Simulation summary

Crystal	Space group	Case	Method	Volume [Å³/atom]	lab value
AlBa$_{2}$Ge	#160	-	DFT-HSE06	39.3	-
CrB-type YSi	Cmcm	-3% uniaxial strain along [010]	WC	20.6	-
AgCs$_{2}$Sb	#63	-	DFT (LDA)	38.5	-
Al4AsSbBi2	P2/m	at 2 GPa	PET-MAD-S 1.6 (machine-learned potential)	22.7	-
ordered GeS$_{1.5}$Te$_{0.5}$	#31	-	r2SCAN+rVV10	23.6	-
Mg2Y3Li	P4/mmm	-	MACE-MPA-0 (machine-learned potential)	27.0	-
ScNbP2	R-3m	-	r2SCAN+SOC	17.2	-
boron phosphide (BP)	#194	-	WC	10.3	BP (F-43m): volume 11.77 Å³/atom (diffraction)
ordered Hg$_{0.5}$Cd$_{0.5}$Te	#8	-	r2SCAN+D3(BJ)+SOC	34.5	-
Ba$_{2}$LaNbO$_{6}$	#12	-	DFT-HSE06	16.0	volume 15.61 Å³/atom (300 K, diffraction)
Cl$_{4}$Cs$_{2}$F$_{2}$Se	#139	-	DFT-r2SCAN	29.1	-
S$_{6}$Sn$_{3}$Te$_{2}$Ti	#156	-	rVV10	24.9	-
ordered YGa$_{0.5}$Al$_{0.5}$	#225	-	DFT-HSE06	23.0	-
BaCa2LaNi	P4/mmm	-	optB88-vdW	35.2	-
Fe$_{2}$Si$_{2}$Y	#139	-	PET-OMAD-S (machine-learned potential)	14.5	-
In2Au3P5	R3m	-	HISS	22.5	-
monoclinic GaTe	C2/m	-	HSE06+D3(BJ)	28.5	volume 29.94 Å³/atom (diffraction)
CsRbLi4BiSb	Pmm2	at 2 GPa	MS2	28.4	-
GaGeSb	#164	-	DFT-HSE06	27.1	-
3R-tantalum disulfide	-	+1% biaxial strain parallel to (0001)	HSE06+D3(BJ)	18.5	unstrained TaS2 (Fmm2): volume 35.06 Å³/atom (diffraction)
PSSc$_{2}$	#123	-	TM	18.0	-
FrScTe$_{2}$	#194	-	DFT-PBEsol	35.1	-
GaIn3As4	P2/m	-	PET-OMAD-S (machine-learned potential)	22.1	-
Pd$_{2}$PtV	#123	-	DFT (LDA)	13.9	-
Cs2K2Mg4SbAs3	I4mm	-0.75% biaxial strain in the (001) plane	mBEEF	31.0	-
Hg$_{2}$MgSe$_{5}$Zn$_{2}$	#119	-	DFT-r2SCAN	26.0	-
Cd$_{4}$SeTe$_{4}$Zn	#160	-	DFT-HSE06	32.7	-
AuCuV$_{2}$	#99	-	PET-MAD-S 1.6 (machine-learned potential)	13.9	-
Ru4GeSi	P4/mmm	-	DFT-PBEsol	14.9	-
SrZrSi2O7	C2	+2% biaxial strain in the (001) plane	DFT-r2SCAN	13.2	unstrained SrZrSi2O7 (P21/c): volume 13.28 Å³/atom (295 K, diffraction)
C$_{2}$HfSi	#156	ε_[0001] = -0.5%, uniaxial	DFT-PBEsol	13.0	-
ordered AlP$_{0.2}$As$_{0.8}$	#119	-	r2SCAN+D3(BJ)	22.1	-